DFT results

Bi2TeSe2 (R3m) by a Pourbaix diagram (r2SCAN+rVV10, with tabulated energies of ions and oxides) -> maximum percentage of non-O, non-H atoms lost to dissolution or gas evolution at pH 7 from −0.7 to 0.7 V 60 %, Pilling–Bedworth ratio for the O-containing solids formed at the material's least stable point from −0.7 to 0.7 V at pH 7 0.0, maximum Pourbaix decomposition energy at pH 7 from −0.7 to 0.7 V 0.71 eV per atom
Na₂PdSe₂ (sodium palladium selenide) (Cmc2₁) by a Pourbaix diagram (r2SCAN+rVV10, with tabulated energies of ions and oxides) -> maximum percentage of non-O, non-H atoms lost to dissolution or gas evolution at pH 7 from −0.7 to 0.7 V 80 %, Pilling–Bedworth ratio for the O-containing solids formed at the material's least stable point from −0.7 to 0.7 V at pH 7 0.0, maximum Pourbaix decomposition energy at pH 7 from −0.7 to 0.7 V 0.73 eV per atom
LaCuOSe (lanthanum copper oxyselenide) (P4/nmm) by a Pourbaix diagram (r2SCAN+rVV10, with tabulated energies of ions and oxides) -> maximum percentage of non-O, non-H atoms lost to dissolution or gas evolution at pH 7 from −0.7 to 0.7 V 67 %, Pilling–Bedworth ratio for the O-containing solids formed at the material's least stable point from −0.7 to 0.7 V at pH 7 0.3, maximum Pourbaix decomposition energy at pH 7 from −0.7 to 0.7 V 0.36 eV per atom
Tl₂CdSnSe₄ (thallium cadmium tin selenide) (P4/nbm) by a Pourbaix diagram (r2SCAN+rVV10, with tabulated energies of ions and oxides) -> maximum percentage of non-O, non-H atoms lost to dissolution or gas evolution at pH 7 from −0.7 to 0.7 V 88 %, Pilling–Bedworth ratio for the O-containing solids formed at the material's least stable point from −0.7 to 0.7 V at pH 7 0.2, maximum Pourbaix decomposition energy at pH 7 from −0.7 to 0.7 V 0.62 eV per atom
La₄O₄Se₃ (Amm2) by a Pourbaix diagram (r2SCAN, with tabulated energies of ions and oxides) -> maximum percentage of non-O, non-H atoms lost to dissolution or gas evolution at pH 7 from −0.7 to 0.7 V 100 %, Pilling–Bedworth ratio for the O-containing solids formed at the material's least stable point from −0.7 to 0.7 V at pH 7 0.0, maximum Pourbaix decomposition energy at pH 7 from −0.7 to 0.7 V 0.53 eV per atom
K₂Pd₃Te₄ (potassium palladium telluride) (Fmmm) by a Pourbaix diagram (r2SCAN, with tabulated energies of ions and oxides) -> maximum percentage of non-O, non-H atoms lost to dissolution or gas evolution at pH 7 from −0.7 to 0.7 V 60 %, Pilling–Bedworth ratio for the O-containing solids formed at the material's least stable point from −0.7 to 0.7 V at pH 7 0.0, maximum Pourbaix decomposition energy at pH 7 from −0.7 to 0.7 V 0.52 eV per atom
YCuOSe (R-3m) by a Pourbaix diagram (r2SCAN+rVV10, with tabulated energies of ions and oxides) -> maximum percentage of non-O, non-H atoms lost to dissolution or gas evolution at pH 7 from −0.7 to 0.7 V 67 %, Pilling–Bedworth ratio for the O-containing solids formed at the material's least stable point from −0.7 to 0.7 V at pH 7 0.3, maximum Pourbaix decomposition energy at pH 7 from −0.7 to 0.7 V 0.41 eV per atom
CsPrHgSe3 (Cmcm) by a Pourbaix diagram (r2SCAN, with tabulated energies of ions and oxides) -> maximum percentage of non-O, non-H atoms lost to dissolution or gas evolution at pH 7 from −0.7 to 0.7 V 83 %, Pilling–Bedworth ratio for the O-containing solids formed at the material's least stable point from −0.7 to 0.7 V at pH 7 0.0, maximum Pourbaix decomposition energy at pH 7 from −0.7 to 0.7 V 0.77 eV per atom
LaAuOSe (Cmme) by a Pourbaix diagram (r2SCAN, with tabulated energies of ions and oxides) -> maximum percentage of non-O, non-H atoms lost to dissolution or gas evolution at pH 7 from −0.7 to 0.7 V 67 %, Pilling–Bedworth ratio for the O-containing solids formed at the material's least stable point from −0.7 to 0.7 V at pH 7 0.0, maximum Pourbaix decomposition energy at pH 7 from −0.7 to 0.7 V 0.44 eV per atom
La₄Ag₆O₄Se₅ (I4/mmm) by a Pourbaix diagram (r2SCAN, with tabulated energies of ions and oxides) -> maximum percentage of non-O, non-H atoms lost to dissolution or gas evolution at pH 7 from −0.7 to 0.7 V 60 %, Pilling–Bedworth ratio for the O-containing solids formed at the material's least stable point from −0.7 to 0.7 V at pH 7 0.0, maximum Pourbaix decomposition energy at pH 7 from −0.7 to 0.7 V 0.36 eV per atom
La₂O₂Se (lanthanum oxyselenide) (P-3m1) by a Pourbaix diagram (r2SCAN+rVV10, with tabulated energies of ions and oxides) -> maximum percentage of non-O, non-H atoms lost to dissolution or gas evolution at pH 7 from −0.7 to 0.7 V 100 %, Pilling–Bedworth ratio for the O-containing solids formed at the material's least stable point from −0.7 to 0.7 V at pH 7 0.0, maximum Pourbaix decomposition energy at pH 7 from −0.7 to 0.7 V 0.58 eV per atom
Cd₃ZnTe₂Se₂ (C2) by a Pourbaix diagram (r2SCAN, with tabulated energies of ions and oxides) -> maximum percentage of non-O, non-H atoms lost to dissolution or gas evolution at pH 7 from −0.7 to 0.7 V 58 %, Pilling–Bedworth ratio for the O-containing solids formed at the material's least stable point from −0.7 to 0.7 V at pH 7 0.6, maximum Pourbaix decomposition energy at pH 7 from −0.7 to 0.7 V 0.61 eV per atom
Tl₂PbSnSe₄ (thallium lead tin selenide) (C2) by a Pourbaix diagram (r2SCAN+rVV10, with tabulated energies of ions and oxides) -> maximum percentage of non-O, non-H atoms lost to dissolution or gas evolution at pH 7 from −0.7 to 0.7 V 88 %, Pilling–Bedworth ratio for the O-containing solids formed at the material's least stable point from −0.7 to 0.7 V at pH 7 0.2, maximum Pourbaix decomposition energy at pH 7 from −0.7 to 0.7 V 0.64 eV per atom
ZnIr₂Te₂Se₂ (I4₁md) by a Pourbaix diagram (r2SCAN, with tabulated energies of ions and oxides) -> maximum percentage of non-O, non-H atoms lost to dissolution or gas evolution at pH 7 from −0.7 to 0.7 V 57 %, Pilling–Bedworth ratio for the O-containing solids formed at the material's least stable point from −0.7 to 0.7 V at pH 7 0.0, maximum Pourbaix decomposition energy at pH 7 from −0.7 to 0.7 V 0.47 eV per atom
Tl₂Cd₃Se₄ (thallium cadmium selenide) (P-3m1) by a Pourbaix diagram (r2SCAN+rVV10, with tabulated energies of ions and oxides) -> maximum percentage of non-O, non-H atoms lost to dissolution or gas evolution at pH 7 from −0.7 to 0.7 V 100 %, Pilling–Bedworth ratio for the O-containing solids formed at the material's least stable point from −0.7 to 0.7 V at pH 7 0.0, maximum Pourbaix decomposition energy at pH 7 from −0.7 to 0.7 V 0.50 eV per atom